Computed values

| crystal | symmetry | case | lab value | method | remark | result |
|---|---|---|---|---|---|---|
| GaAlN2 | P3m1 | - | - | MACE-MPA-0 (machine-learned potential) | - | heat of formation -0.99 eV atom⁻¹ |
| orthorhombic Ag2CuSn | Pmm2 | +2% biaxial strain in the (001) plane, other dimensions held | - | GGA-PBE | - | mean NN distance 2.898 Å; d_min(Cu–first shell) 2.910 Å; longest Cu–neighbour distance in the first coordination sphere 3.091 Å |
| rhombohedral NaPO3 | R3m | - | - | rev-vdW-DF2 | - | lowest q = 0 optical phonon frequency ν_opt (minus sign if imaginary) -95.71 cm^-1 |
| In2O3 | Pnma | - | In2O3 (R-3c): volume 12.61 Å³/atom (diffraction) | revPBE | - | atomic volume 13.2 A^3/atom |
| Ta2V3CN4 | Cm | - | - | GGA-PBEsol | - | heat of formation -1.11 eV atom⁻¹ |
| rhombohedral Mg2AlGa3O8 | R-3m | - | - | mBJ | - | electron band mass 0.40 m₀ |
| orthorhombic Pb3SnTi2O9 | Cmmm | - | - | GGA-PBEsol | - | atomic volume 12.6 A^3/atom |
| orthorhombic CaCuOS | Pmmm | - | - | rSCAN | doubtful | density of electronic states g(E) within roughly 0.2 eV on either side of the Fermi level 0.216 states/eV per atom |
| In6P5As | C222 | +2.4% biaxial strain in the (001) plane, other dimensions held | - | r²SCAN+D3(BJ) | - | calculated minimum direct band gap 0.519 eV |
| Sr2HfRuO6 | C2/m | - | - | vdW-DF-C09 | - | density of electronic states g(E) within roughly 0.2 eV on either side of the Fermi level 0.289 states/eV per atom; spin polarisation of the electronic states near the Fermi level -82.62 %; largest single-site spin moment (m_max) 1.264 Bohr magnetons |
| orthorhombic TiPdSi2 | Pmn2_1 | -4.5% biaxial strain in the (001) plane | - | TPSS | - | density of electronic states g(E) within roughly 0.2 eV on either side of the Fermi level 0.435 states/eV per atom |
| BiSb3Te6 | - | two-dimensional (2D) nanosheet | - | PBEsol+D3(BJ) | doubtful | hole effective mass (harmonic mean over directions) 0.631 m₀ |
| Ni3ZnN | Pm-3m | - | - | GGA-PBE | - | density of electronic states g(E) within roughly 0.2 eV on either side of the Fermi level 0.674 states/eV per atom |
| Fe3CoNi2 | C2/m | +3% biaxial strain in the (001) plane, other dimensions held | - | SevenNet-0 (machine-learned potential) | - | E(ε) − E(0) 20.98 meV/atom; mean in-plane stress (negative in compression) 9.408 GPa |
| Fe2ZrSi2 | I4/mmm | - | - | MACE-MPA-0 (machine-learned potential) | - | heat of formation -0.65 eV atom⁻¹ |
| monoclinic Y2Sc3InN6 | C2/m | - | - | GGA-PBE | without LO-TO splitting | highest-frequency Γ mode without LO–TO splitting 581 cm^-1 |